First-principles data

r²SCAN+rVV10 run on CuVAs2S6 in P1 finished: volume = 20 Å³/atom
r²SCAN+rVV10 run on CuInSiTe4 in I-4 finished: volume = 30 Å³/atom
r²SCAN+U run on Sr4Cr3O9 in C2 finished: volume = 13 Å³/atom [experiment: Sr4Cr3O9 (P3): volume 13.14 Å³/atom (diffraction)]
r²SCAN run on Sr3CaSi4O12 in C2 finished: volume = 13 Å³/atom
r²SCAN run on Zr4Zn2O in C2/m finished: volume = 18 Å³/atom
r²SCAN run on LiCa4B3N6 in Im-3m finished: volume = 13 Å³/atom [experiment: volume 12.86 Å³/atom (diffraction)]
r²SCAN run on Ag2GaAlO4 in P-3m1 finished: volume = 12 Å³/atom
r²SCAN run on Li6Ti2O7 in C2/c finished: volume = 9 Å³/atom
r²SCAN run on Y2S3 in C2/m finished: volume = 26 Å³/atom [experiment: Y2S3 (P21/m): volume 23.57 Å³/atom (293 K, diffraction)]
r²SCAN run on Ag2CdGeSe4 in I-4 finished: volume = 26 Å³/atom
r²SCAN run on TaZn3 in Pm-3m finished: volume = 15 Å³/atom
r²SCAN run on YMg2Fe9 in R-3m finished: volume = 15 Å³/atom
r²SCAN run on orthorhombic magnesium silicon nitride, spin-restricted finished: volume = 11 Å³/atom
r²SCAN run on Zr2Ge in I4/mcm finished: volume = 20 Å³/atom
r²SCAN run on CuInSe2 (copper indium diselenide) in Pna21, spin-restricted finished: volume = 25 Å³/atom [experiment: CuInSe2 (I-42d): volume 24.26 Å³/atom (diffraction)]
r²SCAN+rVV10 run on CsBaF3 in R3c finished: volume = 24 Å³/atom